Simulation summary

Calculations on PtTaSSe3 (space group P3m1) with r2SCAN+D3(BJ) yield a mean density of states in a window of roughly ±0.4 eV centred on EF of 0.306 states/eV per atom.
With BEEF-vdW, we obtain for an AuBa2O2I(11-20) slab (space group R-3m) (8.7 Å film) a VBM depth below vacuum of 4.14 eV.
With r2SCAN+SOC, we obtain for the (100) surface of SrHfPt (space group P4/nmm) (7.0 Å film) a mean density of states in a window of roughly ±0.2 eV centred on EF of 1.095 states/eV per atom.
When Al2Pd5Y (I4/mmm) is measured, a = 4.121, c = 14.822 Å (tetragonal ZrNi2Al5-type, powder, X-ray diffraction). Calculations on Al2Pd5Y (space group I4/mmm) with r2SCAN meta-GGA yield a lattice constant a of 4.110 Å, a c of 14.87 Å, a theoretical density of 8.922 g/cm^3, a mean nearest-neighbour (NN) spacing of 2.642 Å and a separation of the closest pair of atoms of 2.554 Å.